DFT results

## InGa3Te4 (P3m1), -0.8% biaxial strain in the (0001) plane
PBE+D3(BJ) results
volume: 30.7 A^3/atom

## K6ZnTe4 (P63mc)
SCAN results
theoretical energy band gap: 1.90 eV

## CaPbTi2O6 (Pmm2)
SevenNet-l3i5 (machine-learned potential) results
lowest zone-centre optic mode frequency (negative when imaginary): 69.68 1/cm

## PbSiPSb (R3m), constrained to the PbSiAsSb lattice
rev-vdW-DF2 results
theoretical direct gap Eg,dir: 0.942 eV

## ordered Ba0.75Sr0.25O (Pm-3m), uniaxial strain ∥ [001]: +1.5%
optB88-vdW results
volume: 20.7 A^3/atom

## ordered Ge0.9375Si0.0625 (P3m1), (0001) in-plane biaxial strain of -2.4%
PBE results
out-of-plane strain ε⊥ for the (0001) orientation: 0.866 %

## CdCuMnO4 (Cmcm)
r2SCAN results
largest local spin magnetic moment μ_spin: 2.550 μ_B

## ordered MoSe1.25Te0.75 (Pm), (001) in-plane biaxial strain of -0.5%
SevenNet-0+D3(BJ) (machine-learned potential) results
volume: 21.9 A^3/atom

## W2MoO9 (Cmmm), -0.75% uniaxial strain along [010]
PBEsol results
volume: 14.9 A^3/atom

## ordered Si0.5Ge0.5C (P-6m2), (10-10) in-plane biaxial strain of -1.5%
HSE06 results
theoretical energy band gap: 1.98 eV

## wurtzite magnesium telluride (P63mc)
SevenNet-l3i5 (machine-learned potential) results
elastic modulus C44: 10.39 GPa
polycrystalline Poisson's ratio ν (Hill average): 0.345
longitudinal acoustic velocity (polycrystalline average): 3.544 km/s
transverse wave speed cT in a polycrystalline solid: 1.724 km/s
elastic Debye temperature θD: 177.1 K

## antifluorite rubidium sulfide (Fm-3m), under 3 GPa
CHGNet 0.3.0 (machine-learned potential) results
volume: 34.7 A^3/atom
experiment: Rb2S (Fm-3m) at ambient pressure: volume 37.31 Å³/atom (diffraction)

## CrMnTe2 (P-3m1)
PBEsol results
magnetic moment per atom: 1.76 Bohr magnetons per atom

## Hf2ZrCN2 (P-3m1)
PBEsol results
remark: doubtful: it includes the strain energy of another functional's geometry
ΔHf: -1.68 eV atom⁻¹

## AuNiSn2 (P-31m)
MACE-MPA-0 (machine-learned potential) results
ΔHf: -0.17 eV atom⁻¹

## CrFe2Co (I4/mmm)
MACE-MPA-0 (machine-learned potential) results
remark: without LO-TO splitting
highest phonon wavenumber at q = 0 (without LO–TO splitting): 220 1/cm

## SrZnF4 (Cmc21)
PBEsol results
elastic Debye temperature θD: 334.8 K

## lanthanum scandate (LaScO3) (P3m1), under 3 GPa
GW (G0W0@PBE) results
remark: doubtful: the step to a band edge, which was taken from another method's bands, may not hold here
theoretical direct gap Eg,dir: 5.712 eV
experiment: LaScO3 (Pnma) at ambient pressure: band gap 6.0 eV (onset of optical conductivity)

## Pd3AgAuIn (P3m1)
PBE results
ΔHf: -0.30 eV atom⁻¹

## niningerite (magnesium sulfide)
PET-OMAD-S (machine-learned potential) results
bulk modulus B0: 71 GPa
experiment: bulk modulus 78.9 GPa (powder, high-pressure equation of state)

## TiIr3O8 (C2/m)
SevenNet-l3i5 (machine-learned potential) results
ΔHf: -1.31 eV atom⁻¹

## Sn3Si3N8 (R3)
LDA results
theoretical energy band gap: 1.45 eV

## rock-salt CsBr (Fm-3m)
r2SCAN results
theoretical energy band gap: 4.89 eV
experiment: CsBr (Pm-3m): band gap 7.3 eV

## ordered GeTe0.25Se0.75 (R3m)
PET-OMAD-S (machine-learned potential) results
ΔHf: -0.19 eV atom⁻¹